Computed values

According to DFT-r2SCAN, zinc-blende GaN in F-43m has a mean electronic relative permittivity of 5.503. Experimentally, it has an electronic permittivity of 5.35 (zinc blende, single crystal, 300 K).
According to r2SCAN+D3(BJ), monoclinic InSc2YN4 in P2/m (remark: doubtful) has a mean electronic relative permittivity of 8.565.
According to DFT-PBE, Ga5P4As in R3m (remark: doubtful) has a mean electronic relative permittivity of 11.19.
At the DFT-PBE level, cubic K2SiF6 in Fm-3m shows a mean electronic relative permittivity of 1.910, a long-wavelength refractive index (mean over directions) of 1.382 and a birefringence (extraordinary less ordinary index) of 0.000. In experiments on it, the refractive index is 1.3391 (I1_1 type, at 589 nm).
At the DFT-PBEsol level, tetragonal ordered Sn0.2Si0.8C in I-4m2 (P = 5 GPa) (remark: doubtful) shows a mean electronic relative permittivity of 7.529.
At the DFT-PBE level, cubic ordered Sn0.5Si0.5O2 in F-43m shows a mean electronic relative permittivity of 2.229.
According to DFT-PBEsol, orthorhombic Mg3PAs in Pmm2 ((001)-plane biaxial strain: +2%) (remark: doubtful) has a mean electronic relative permittivity of 8.275.
At the DFT-PBEsol level, trigonal BeCd2Se3 in P3m1 (remark: doubtful) shows a mean electronic relative permittivity of 7.392 and a long-wavelength refractive index (mean over directions) of 2.719.
According to DFT (LDA), orthorhombic ordered AlP0.75As0.25 in Amm2 (remark: doubtful) has a mean electronic relative permittivity of 8.594.
According to DFT-PBEsol, trigonal AlGaInN3 in P3m1 (remark: doubtful) has a mean electronic relative permittivity of 6.671 and a long-wavelength refractive index (mean over directions) of 2.583.
At the DFT-PBEsol level, rhombohedral CdBe3S3Se in R3m (remark: doubtful) shows a mean electronic relative permittivity of 6.204 and a long-wavelength refractive index (mean over directions) of 2.491.
At the DFT-PBEsol level, trigonal ordered CdS0.75Se0.25 in P3m1 (remark: doubtful) shows a mean electronic relative permittivity of 6.935 and a long-wavelength refractive index (mean over directions) of 2.633. In experiments on CdS0.75Se0.25 (alloy, P63mc), the refractive index is 2.32 (film, transmission).
At the DFT-PBE level, orthorhombic ordered Mg0.25Cd0.75Se in Amm2 (remark: doubtful) shows a mean electronic relative permittivity of 6.866 and a long-wavelength refractive index (mean over directions) of 2.620.
At the DFT-PBEsol level, trigonal ScInCu2O4 in P-3m1 (remark: doubtful) shows a mean electronic relative permittivity of 5.781 and a long-wavelength refractive index (mean over directions) of 2.404.
At the DFT-PBEsol level, K2TaNbO6 in Fm-3m (at 2.5 GPa) shows a mean electronic relative permittivity of 5.838, a long-wavelength refractive index (mean over directions) of 2.416 and a birefringence (extraordinary less ordinary index) of 0.000. In experiments on KTa0.5Nb0.5O3 (alloy), the refractive index is 2.275 (film, at 488 nm).
According to DFT-PBEsol, trigonal ZrSiC2 in P3m1 ((0001)-plane biaxial strain: -0.8%) (remark: doubtful) has a mean electronic relative permittivity of 15.90 and a long-wavelength refractive index (mean over directions) of 3.988.